o-HfO2 (space group Pca2_1), H_O defect, site 4a, local environment Hf: 4, O: 3, mean bond length at the site 2.33 Å; HSE06; nearest-neighbour distance dNN of H (neighbour: Hf), charge -1 1.94 Å; displacement of H from the lattice site in charge state -1 1.45 Å
calcium iridium silicide (Ca3Ir4Si4) (space group I-43m); r²SCAN; a 7.422 Å; vs experiment: a = 7.417 Å (diffraction)
zirconium silicide (Zr2Si) (space group I4/mcm), V_Zr defect; r2SCAN + transition-state theory with r2SCAN vibrations (remark: this method missed its lab check on diffusion in compounds; uses lower magnetic states in which it wasn't relaxed); log10 of the defect diffusivity in the basal plane in cm²/s at 300 °C -17.2
GaN (space group P6_3mc) doped with 6.1×10²⁰ cm⁻³ of Be replacing 1.39% of the Ga atoms, neutral dopants in a periodic supercell, undoped r2SCAN lattice parameters; r²SCAN (remark: the same calculation in HSE06 missed its lab check); SOC-induced change in optical effective mass (undoped host, rigid bands, same hole concentration) 0.0 %
gallium nitride (GaN), Co_Ga defect, charge 0, spin 2, about Cs symmetry, nucleus: N with 1 Co at 1.94 Å and 3 Ga at 1.94 to 1.96 Å, 1.94 Å from the atom with the most spin; HSE06; p-orbital spin population in the atom's PAW sphere 0.128 electrons
Al(111) with 0.9 H per nm² on its terrace, etch step *Al + *H → AlH(g) (the Al is an adatom, and takes H from the terrace), 1.10 nm² cell; transition-state theory on r2SCAN+rVV10 (remark: not checked against measurements; the products lie above the transition state; the saddle may be that of another motion); log10 of the rate constant for crossing the barrier (in s⁻¹) at 25 °C 10.8; log10 of the rate constant for crossing the barrier (in s⁻¹) at 250 °C 11.9
O vacancy in low-density a-InGaZnO4 (density 4.75 g/cm³), model 5 (168 atoms/cell); HSE06 (relaxed in HSE06) (remark: a learned potential made the glass; not checked against measurements; corrected for the glass's own relaxation); effective long-range hopping barrier with the deepest site as energy zero, charge +2 1.47 eV
α-cristobalite SiO2(101) with 4.9 single silanols per nm², reaction O-Hf(C5H5)(NMe2)2* + iPrOH → O-Hf(C5H5)(NMe2)(OiPr)* + HNMe2 (co-reactant's ligand exchange; following O-H* + HfCp(NMe2)3 → O-Hf(C5H5)(NMe2)2* + HNMe2; the grafted Hf is bonded to one O of the surface), 1.63 nm² cell; r2SCAN+rVV10 (remark: this method missed its lab check on barriers; a higher saddle may lie on the way; a lower path may exist); forward reaction barrier from the adsorbed state 0.86 eV; ΔETS with reactants at infinite separation as reference -0.09 eV
2H-phase MoSe2 (P63/mmc) with 3.12% Nb-for-Mo substitution (dopant concentration 5.0×10²⁰ cm⁻³), layered bulk, neutral dopants in a periodic supercell, undoped r2SCAN+rVV10 lattice parameters, without SOC; TASK on r2SCAN+rVV10 geometries (remark: the same calculation in HSE06 missed its lab check); hole optical mass from rigid-band filling of the pure host to the same carrier concentration 0.947 m_e; unscreened plasma energy Ep for an equal density of holes in the frozen band structure of the undoped crystal 0.857 eV
zinc blende Al0.75Sc0.25N with Y on 4.17% of the cation sites, stress-free, one quasi-random Al34Sc12Y2N48 cell; HSE06 on r2SCAN+rVV10 geometries (remark: this method missed its lab check); computed E_gap (counting any defect levels) 3.93 eV
amorphous Ta2O5 surface with an OH density of 4.7 nm⁻², reaction O-H* + Ru(EtCp)2 → O-Ru(EtCp)* + EtCpH (Ru(EtCp)2 = bis(ethylcyclopentadienyl)ruthenium) at a full inhibitor layer of butanethiol (bound by BuSH + OH* → C4H9S* + H2O; 3.1 per nm²), 10 Pa gas pressure, 1.27 nm² cell; transition-state theory on rev-vdW-DF2//r2SCAN+rVV10 (remark: not checked against measurements; from a constrained structure, not a true saddle; one patch of a glass that a learned potential made; the separated products may be too high; the slab has a lower form; with estimated vibrations); log10 of the net rate per site in s⁻¹ at 150 °C, ignoring competing reactions -12.3; log10 of the net rate per site in s⁻¹ at 250 °C, ignoring competing reactions -10.3; log10 of the net rate per site in s⁻¹ at 350 °C, ignoring competing reactions -8.9
InMe3 adsorbed on Si0.5Ge0.5(100), with OH on each dimer's Si and H on its Ge, on alternate sides of the row, coverage 0.82 per nm², reacted: split into InC2H6 (on Ge and O) and CH3 (on Si), 1 In-C bond opened; ωB97M-V//r2SCAN+rVV10 (remark: not checked against measurements; one random arrangement of the alloy; other products may be lower); adsorption energy with surface reaction, referenced to the gas-phase molecule (exothermic negative) -1.46 eV